Simulation summary

| Formula | Space group | System | Functional | Remark | Result | lab value |
|---|---|---|---|---|---|---|
| WCu₅ | P6₃22 | - | PBE | - | lowest optical phonon at the zone centre (negative if imaginary) 51.13 cm⁻¹ | - |
| AsSbSTe₂ | - | nanosheet, with +1.6% equibiaxial strain applied in the sheet plane | PBE | doubtful | ionization energy 5.8 eV | - |
| Ta₂PdS₆ | C2/m | - | rev-vdW-DF2 | - | volume 19 Å³/atom | volume = 19.25 Å³/atom (diffraction) |
| TiAl₄ | - | thin (100)-oriented layer, thickness ≈ 11 Å, indexed as {210} in the underlying cubic cell, Ga substituted for the outermost Al | PBE | - | mean distance to the nearest neighbour 2.734 Å; height between the outermost atoms 10.17 Å; distance from a replaced site to the nearest atom of the rest of the film 2.762 Å | - |
| Ir₂Cu | I4/mcm | (101) surface, 8.8 Å slab | PW91 | - | work function 5.1 eV | - |
| W3MoSi8 | Immm | (010) surface, 7.9 Å film | r2SCAN | - | density of states within about 0.2 eV of the Fermi level 0.426 states/eV per atom | - |
| In4GaP2Sb3 | Cm | neutral H interstitial, 30-atom cell, from the pure elements | PET-MAD-S 1.6 (machine-learned potential) | - | formation energy 1.2 eV | - |
| cerium trialuminide | - | thin (111)-oriented layer, ca. 10 Å thick, outermost cerium exchanged for magnesium | PBEsol | - | mean distance to the nearest neighbour 2.873 Å; height between the outermost atoms 7.268 Å; distance from a replaced site to the nearest atom of the rest of the film 2.956 Å | - |
| hafnium disilicide | Fddd | (100) surface, 6.3 Å slab | PBE | - | work function 3.8 eV | HfSi2 (Cmcm): work function = 4.51 eV (298 K) |
| SnCoO₂ | R-3m | substitutional In on the Sn site (InSn), substitution level 1/7 | PBEsol | doubtful | density of states within about 0.4 eV of the Fermi level 0.275 states/eV per atom | - |
| Na₆BiSbO₈ | P2 | - | PBE | doubtful | static dielectric constant 12 | - |
| Ti2CuAl | Pmmm | - | PBEsol | - | bulk modulus 128 GPa | - |